Computed values

Compound  Space group  Functional  V/N [A^3/atom]  measured
Li2SnSe3  Imm2  r2SCAN+rVV10  25  Li2SnSe3 (Cc): volume 25.08 Å³/atom (173 K, diffraction)
AgInSnSe4  I-4  HSE06+D3  27  -
AgCuTiCl6  R3  HSE06  27  -
Na2TlBi  Fm-3m  r2SCAN  28  -
TaSBr  R3m  optB86b-vdW  22  -
Mn2Co2RhAs  P-3m1  r2SCAN  13  -
MnO  Pa-3  r2SCAN  12  MnO (Fm-3m): volume 10.97 Å³/atom (diffraction)
Hf3Ni2IrAl3  P-62m  r2SCAN  16  -
K2Cu2HfS4  P42/mcm  PBE  24  -
RbClO4  I41/amd  PBE  18  RbClO4 (Pnma): volume 16.82 Å³/atom (diffraction)
LiPbGaF6  P-31c  PBE0  14  -
LiGaS2  P3121  vdW-DF3-opt2  19  LiGaS2 (Pna21): volume 20.01 Å³/atom (diffraction)
ZnAl2Te4  Cmc21  r2SCAN  31  -
Pa2Mo3Si4  P21/c  r2SCAN  17  -
K4ScCr2F12  I41  r2SCAN+U  15  -
MnAs  Fm-3m  r2SCAN  18  MnAs (Pnma): volume 16.73 Å³/atom (diffraction)
Au4P2S6  P-1  optB86b-vdW  23  -
Cs4BiZnCl3  P3m1  r2SCAN+rVV10  40  -
Hf2W2C3N  P63/mmc  PBE  11  -
TiO2  I4/mmm  r2SCANh  12  TiO2 (P42/mnm): volume 10.41 Å³/atom (diffraction)
Fe2Mo4O15  P-6  r2SCAN+U  22  -
Ba2Hg  I4/mmm  r2SCAN+rVV10  44  volume 44.66 Å³/atom (diffraction)
LaPd2Al3  P6/mmm  PBE  19  volume 18.51 Å³/atom (diffraction)
half-Heusler MgNiSb  F-43m  r2SCAN  18  -